Simulation summary

| Compound | Symmetry | Case | Method | Remark | Result | observed |
|---|---|---|---|---|---|---|
| Sc2GeSe4 | Fd-3m | - | GAM | - | c44 9.61 GPa; Voigt-Reuss-Hill Poisson ratio ν_VRH 0.393; polycrystalline longitudinal sound velocity 3.781 km s⁻¹; shear sound speed (polycrystalline) 1.591 km s⁻¹; elastic Debye temperature θ_D 177.9 K | - |
| FeCo2Ge4 | C2/m | - | BEEF-vdW | - | density of states N(E) averaged over approximately E_F ± 0.2 eV 0.484 states/eV per atom; DOS spin polarization near E_F -23.70 %; highest spin magnetic moment among all atomic sites 0.396 μB | - |
| CdSnS | P3m1 | +2.4% biaxial strain in the (0001) plane | DFT (PBEsol) | - | average volume per atom 23.5 A^3/atom | - |
| rhombohedral Cr3Fe3Ge2 | R32, no. 155 | - | MS-B86bl | doubtful | E_form 0.07 eV per atom | - |
| hexagonal Ti3Zr3VBi2 | P-62m, no. 189 | - | r2SCAN+SOC | - | density of states N(E) averaged over approximately E_F ± 0.2 eV 0.923 states/eV per atom | - |
| Sb8SeS5 | C2/m | - | r2SCAN+D3(BJ) | - | density ρ 5.414 g/cm^3; average nearest-neighbor distance ⟨d_NN⟩ 2.770 Å; a-axis lattice constant 26.54 Å; b lattice parameter 4.035 Å; c 6.974 Å; lattice angle β of the conventional cell 94.86 deg | - |
| GeSi5 | P3m1 | +1.2% uniaxial strain along [11-20] | PET-MAD-S 1.6 (machine-learned potential) | - | strain energy E_s 1.327 meV per atom; uniaxial stress (tension positive) 1.687 GPa | - |
| tetragonal UBiTe | P4/nmm, no. 129 | (001)-plane biaxial strain: +3%, cell clamped out of plane | DFT (PBEsol) | - | total magnetic moment per atom 0.89 μB per atom | unstrained UBiTe (P4/nmm): saturation moment per atom 0.7333 μB (single crystal, along c, 2 K, VSM magnetisation against field) |
| rhombohedral Ti2Co3Cu | R-3m, no. 166 | - | PET-OMat-S (machine-learned potential) | - | frequency of the lowest Γ-point optical mode (negative values denote imaginary frequencies) 11.54 cm^-1 | - |
| Cr6C5 | C2/m | - | SevenNet-l3i5 (machine-learned potential) | - | average volume per atom 9.3 A^3/atom | - |
| trigonal SrCu2GeSb2 | P-3m1, no. 164 | - | DFT (r2SCAN) | - | K_0 58 GPa | - |
| monoclinic Rb2LaInO4 | P2/m, no. 10 | - | vdW-DF-cx | without LO-TO splitting | top zone-centre optical mode 475 cm^-1 | - |
| triclinic C6H2B2Cl2Se4 | P-1, no. 2 | biaxially strained by -3% in the (001) plane | DFT (LDA) | doubtful | hole eff. mass (directional harmonic avg.) 2.095 m_e | - |
| monoclinic NaHTe | P21/m, no. 11 | - | hybrid DFT (HSE06) | - | K_0 14 GPa | - |
| monoclinic CrWP8 | C2, no. 5 | - | vdW-DF2 | - | density of states N(E) averaged over approximately E_F ± 0.2 eV 0.147 states/eV per atom | - |
| Cr2P2O7 | P21/c | - | hybrid DFT (HSE06) | - | theoretical bandgap energy 3.90 eV | - |
| Li4NI | P4/nmm | - | optB88-vdW | - | hole eff. mass (directional harmonic avg.) 1.064 m_e | - |
| orthorhombic Mo2Ag3Co3 | Amm2, no. 38 | +3% [010] uniaxial strain, lateral dimensions fixed | PET-OMat-S (machine-learned potential) | - | strain energy E_s 8.402 meV per atom; uniaxial stress (tension positive) 5.590 GPa | - |
| cubic ZrRuFeSn | F-43m, no. 216 | - | DFT (r2SCAN) | - | average volume per atom 15.9 A^3/atom | - |
| tetragonal Ni2AuIn | P4/mmm, no. 123 | - | DFT (LDA) | - | density of states N(E) averaged over approximately E_F ± 0.2 eV 0.321 states/eV per atom; average Fermi velocity 3.906 10⁵ m/s | - |
| rhombohedral BaPb3 | R-3m, no. 166 | +2.25% [0001] uniaxial strain | DFT (r2SCAN) | - | density of states N(E) averaged over approximately E_F ± 0.4 eV 0.473 states/eV per atom; uniaxial stress (tension positive) 1.185 GPa | - |
| tetragonal MoCo2Cu | I4/mmm, no. 139 | - | DFT (PBEsol) | - | average volume per atom 11.5 A^3/atom | - |
| monoclinic La2Co2CSi2 | C2/m, no. 12 | - | BEEF-vdW | - | density of states N(E) averaged over approximately E_F ± 0.2 eV 0.665 states/eV per atom | - |
| tetragonal Mn2Mo3Pt2Ni3 | P4/mmm, no. 123 | (110)-plane biaxial strain: +2%, cell clamped out of plane | MACE-MPA-0 (machine-learned potential) | - | strain energy E_s 14.28 meV per atom; average in-plane stress (σ_xx + σ_yy)/2 (tensile > 0) 7.913 GPa | - |
| orthorhombic Ag3PSe4 | Pmn21, no. 31 | biaxially strained by +1.6% in the (100) plane | hybrid DFT (HSE06) | doubtful: this method may have relaxed the cell to another structure than the given one | theoretical bandgap energy 1.26 eV | - |
| Bi | I4/mmm | - | DFT (PBEsol) | - | density ρ 11.53 g/cm^3; average nearest-neighbor distance ⟨d_NN⟩ 3.395 Å; a-axis lattice constant 3.965 Å; c 3.831 Å; avg. NN distance at the Bi site (14 neighbors) 3.620 Å | Bi (R-3m): density 9.78 g/cm³ |
| NaCaHfNbO6 | F-43m | - | SevenNet-0 (machine-learned potential) | - | E_form -2.87 eV per atom | - |
| rhombohedral CdAl4Sb4Te | R3m, no. 160 | - | vdW-DF2 | - | theoretical minimum vertical band gap 1.256 eV | - |
| ZnSbP | R3m | - | DFT (PBEsol) | without LO-TO splitting | top zone-centre optical mode 218 cm^-1 | - |
| cubic CaSiO3 perovskite | Pm-3m | -2.25% biaxial strain in the (001) plane, other dimensions held | r2SCANh | - | theoretical bandgap energy 6.53 eV | - |
| rhombohedral CGa4Cl6O | R3m, no. 160 | - | DFT (LDA) | - | hole eff. mass (directional harmonic avg.) 1.133 m_e | - |
| hexagonal CaAuAs | P-6m2, no. 187 | - | DFT (PBEsol) | - | density of states N(E) averaged over approximately E_F ± 0.2 eV 0.293 states/eV per atom; average Fermi velocity 4.609 10⁵ m/s | - |